Q: What does DFT-LDA give for VTaO5 [Pm]?
A: The formation energy per atom is -2.83 eV/atom.

Q: What does optB88-vdW give for W4S5Te3 [Cm]?
A: The orientationally averaged effective hole mass (harmonic average) is 0.862 m_0.

Task: estimate the DFT (PBEsol) result for In6P5As [Cm] (uniaxially strained by -1% along [001]).
Answer: unit-cell edge length a 7.221 Å, cell parameter along the b axis 12.57 Å, cell length c 7.157 Å, crystallographic density D_x 4.967 g cm⁻³, avg. NN distance r_NN 2.541 Å and d_min(As–first shell) 2.603 Å

Task: estimate the r2SCAN+rVV10 result for SrO [P4/nmm].
Answer: m_e* 0.41 m_0
When SrO (Fm-3m) is measured, the electron mass is 0.77 m_e (polaron, Hall mobility).

Q: What does HSE06@PBE give for Si3Sn [P-4m2] (under biaxial strain of +1.6% in the (001) plane)?
A: The calculated lowest direct bandgap is 0.998 eV.

Task: estimate the optB88-vdW result for zinc-blende SiGe.
Answer: v_L (polycrystal) 6.214 km s⁻¹, isotropic aggregate V_S 3.851 km s⁻¹ and Debye temperature from elastic constants 450.0 K

Task: estimate the DFT (PBE) result for BiTi6Sb [P-6m2].
Answer: electronic DOS in a window of about ±0.2 eV centered on the Fermi energy 1.501 states/eV per atom

Task: estimate the SevenNet-0 (machine-learned potential) result for SnRuSr2O6 [I4/m] (uniaxially strained by -1.6% along [001]).
Answer: V/N 13.2 Å³ per atom

Task: estimate the GFN1-xTB (tight binding) result for 4H-SiC (under biaxial strain of -1.6% in the (0001) plane).
Answer: V/N 11.0 Å³ per atom
When unstrained SiC (R3m) is measured, the volume is 10.33 Å³/atom (diffraction).

Q: What does MACE-MPA-0 (machine-learned potential) give for Sn2Si3C5 [R3m]?
A: The formation energy per atom is 0.25 eV/atom.

Q: What does DFT-LDA give for Re3WO12 [Pmm2] (remark: doubtful)?
A: The electronic DOS in a window of about ±0.4 eV centered on the Fermi energy is 0.312 states/eV per atom.

Q: What does GW (G0W0@PBE) give for fluorite CaF2 (under biaxial strain of +1% in the (111) plane)?
A: The calculated lowest direct bandgap is 11.18 eV.
When unstrained CaF2 (Fm-3m) is measured, the smallest direct gap is 12.1 eV (far-UV reflectance).

Task: estimate the RPBE result for HfGe2SiO8 [C2].
Answer: calculated lowest direct bandgap 4.572 eV

Q: What does PBE+D3(BJ) give for CdI2-type MgBr2 [P-3m1] (under biaxial strain of -0.5% in the (0001) plane)?
A: The lowest zone-center optical phonon frequency (negative if imaginary) is 93.37 cm⁻¹ and the relative permittivity ε_r (electronic contribution, averaged over directions) is 3.444.

Task: estimate the DFT-LDA result for Mg2SbSe2 [P6_3/mmc] (remark: doubtful).
Answer: electronic DOS in a window of about ±0.2 eV centered on the Fermi energy 0.712 states/eV per atom

Q: What does DFT (PBE) give for Ni9PtFe2 [P4/mmm]?
A: The formation energy per atom is -0.08 eV/atom.

Task: estimate the PW91 result for ScInSi2O7 [C2] (remark: doubtful: it includes the strain energy of another functional's geometry).
Answer: formation energy per atom -2.70 eV/atom

Task: estimate the MACE-MPA-0 (machine-learned potential) result for Ti2PbSrO6 [P4mm].
Answer: V/N 12.6 Å³ per atom

Q: What does DFT (PBEsol) give for ZnNi2C [Fm-3m] (remark: without LO-TO splitting)?
A: The ω_max(Γ) is 283 cm⁻¹.

Task: estimate the DFT (PBEsol) result for NaCsF2 [R-3m] (+1.5% biaxial strain in (0001), no Poisson relaxation) (remark: doubtful).
Answer: orientationally averaged effective hole mass (harmonic average) 2.352 m_0

Q: What does DFT (PBEsol) give for La2Ti2O7 [Fd-3m] (on the lattice of La2Zr2O7)?
A: The m_e* is 0.98 m_0.

Task: estimate the MACE-MPA-0 (machine-learned potential) result for Pd2AlSi2 [P-3m1].
Answer: V/N 15.6 Å³ per atom

Q: What does r2SCAN meta-GGA give for Cd4S2SeTe [I-4m2] (remark: doubtful)?
A: The electronic DOS in a window of about ±0.2 eV centered on the Fermi energy is 0.072 states/eV per atom.

Q: What does DFT (PBE) give for AlGa2Sb3 [Imm2] (uniaxially strained by +2% along [100])?
A: The strain energy per atom is 2.607 meV per atom and the uniaxial stress (tension positive) is 1.384 GPa.